| Formula | Symmetry | Case | measured | Functional | Remark | Cell volume per atom [Å^3/atom] |
|---|---|---|---|---|---|---|
| C3H9Br2ISe | C2/c | - | - | HSE06 | - | 17 |
| Pt2AuAl | P4/mmm | - | - | EAM (force field) | doubtful: it relaxed to a cell whose proportions differ from the given one's by over 8% | 16 |
| delafossite LaCuO2 | - | - | volume = 18.10 Å³/atom (diffraction) | PBEsol | - | 18 |
| Ti3Nb4N7 | R-3m | at 3 GPa | - | r²SCAN | - | 10 |
| ScZrNO2 | I212121 | - | - | r²SCAN | - | 13 |
| HfFe5 | F-43m | biaxial ε_∥ = -1%, (001) plane | - | r²SCAN | - | 13 |
| HfTiGe2O8 | Imm2 | - | - | PBEsol | - | 11 |
| Al5GaNP3As2 | Pm | - | - | PBEsol+D3(BJ) | - | 19 |
| TaWSSe3 | P-3m1 | at 6 gigapascals | - | rVV10 | - | 20 |
| chalcopyrite CuBSe2 | I-42d | at 3 gigapascals | - | SCAN | - | 16 |
| In2Al6AsPSb6 | Cm | biaxial ε_∥ = -4.5%, (001) plane | - | HSE06 | - | 27 |
| Li3ClI2 | Imm2 | - | - | PBEsol | - | 28 |
| CaAl2Te4 | I422 | +2% biaxial strain in the (110) plane | - | PBEsol | - | 31 |
| C18H10Cl2N2O4 | P2_1/c | at 3 gigapascals | C18H10Cl2N2O4 (P21/c) at ambient pressure: volume = 10.73 Å³/atom (300 K, diffraction) | rVV10 | - | 9 |
| Sr2AuSn | Amm2 | - | - | HSEsol | - | 32 |
| MgMn2Hg2Te5 | Cm | spin-polarized, FM | - | r²SCAN | - | 34 |
| Au3In4Sn | P4mm | - | - | r²SCAN | - | 23 |
| triple perovskite Ba3NiNb2O9 | - | uniaxially strained by -2.25% along [11-20] | - | CHGNet 0.3.0 (machine-learned potential) | - | 14 |
| Ta2Cr | I4/mmm | - | - | LDA | - | 15 |
| Co3Al2 | P4/mmm | - | - | r²SCAN | - | 11 |
| NbPt | P4/nmm | - | - | SevenNet-l3i5 (machine-learned potential) | - | 17 |
| In3GaAl4SbAs7 | Pm | biaxial ε_∥ = +3.6%, (100) plane | - | PBEsol | - | 27 |
| Mg2ZnSn3O6 | Cm | - | - | PBEsol | - | 17 |
| NbW4PtAl2 | Pm | - | - | r²SCAN | - | 16 |
| Zr2MnIr2ZnAl2 | Fmm2 | - | - | MACE-MPA-0 (machine-learned potential) | - | 16 |
| B19 VPt | Pmma | uniaxially strained by +3.6% along [100] | unstrained VPt (P4/mmm): volume = 14.08 Å³/atom (diffraction) | TM | - | 14 |
| CrZn3Se4 | P-43m | spins alternating (001) planes | - | PBEsol | - | 22 |
| hexagonal FeGe | - | - | FeGe (P213): volume = 12.89 Å³/atom (diffraction) | PBEsol | - | 14 |
| GeSi7C2 | Cm | - | - | PBEsol | - | 16 |
| 2H-WTe2 | P63/mmc | +1.5% uniaxial strain along [11-20] | - | vdW-DF-C09 | - | 25 |
| Sr2Cu2TiSe5 | C2/m | - | - | r²SCAN | - | 23 |
| Ba2UCrO6 | Fm-3m | - | - | PBEsol | - | 14 |